Measurements on Mn2V2O7 (C2/m) find a band gap of 1.75 eV (beta, monoclinic thortveitite-like, powder, UV-vis diffuse reflectance).
Q: What does HSE06 hybrid DFT give for beta-manganese pyrovanadate?
A: The calculated band gap is 2.9 eV.

Task: estimate the G₀W₀@r2SCAN, before the exciton result for Mg3N4W in Pmn21, orthorhombic.
Answer: calculated Eg (G0W0, no excitonic correction) 5.26 eV

Q: What does r2SCAN meta-GGA give for AlSbO4 (aluminum antimonate) in Cmmm, orthorhombic?
A: The formation energy per atom is -2.3 eV atom⁻¹.

As measured, FeS2 (Pnnm) has a volume of 13.61 Å³/atom (diffraction).
Q: What does r2SCAN meta-GGA give for marcasite iron disulfide in Pnnm, orthorhombic?
A: The cell volume per atom is 13 A^3/atom.

Q: What does r2SCAN meta-GGA give for Fe4Ge3Mn in Pm, monoclinic?
A: The cell volume per atom is 13 A^3/atom.

Task: estimate the r2SCAN meta-GGA result for Ru2MnAl in Fm-3m.
Answer: cell volume per atom 13 A^3/atom

Q: What does r2SCAN+rVV10 give for BO4V in I-4, tetragonal?
A: The magnetization M is 0.0 Bohr magnetons per atom.

Q: What does r2SCAN meta-GGA give for the (111) surface plane of Ni3B (trinickel boride) in Pnma, orthorhombic (NSP calculation)?
A: The surface energy per unit area is 2.6 J/m².

Task: estimate the r2SCAN+rVV10 result for Cs2HgSiTe4 in I-42m, tetragonal.
Answer: cell volume per atom 38 A^3/atom

Task: estimate the G₀W₀@HSE06 result for FeTiO3 in P-1.
Answer: smallest same-spin direct gap from G0W0 on top of HSE06 2.56 eV, spin splitting of the conduction band edge (HSE06+G0W0) 0.00 eV, G₀W₀(HSE06) fundamental gap 2.49 eV and VBM spin splitting (G0W0, HSE06 starting point) 0.00 eV

Task: estimate the r2SCAN meta-GGA result for ScCu2Al in Fm-3m.
Answer: magnetization M 0.0 Bohr magnetons per atom

When LaRhO3 (Pnma) is measured, the volume is 12.43 Å³/atom (294 K, diffraction).
Q: What does r2SCAN meta-GGA give for perovskite lanthanum rhodate?
A: The cell volume per atom is 13 A^3/atom.